PBEsol+D3(BJ) predicts that α-lead(II) oxide [P4/nmm, No. 129] has an atomic volume of 18 Å^3/atom. Measurements on it find a volume of 19.84 Å³/atom (diffraction).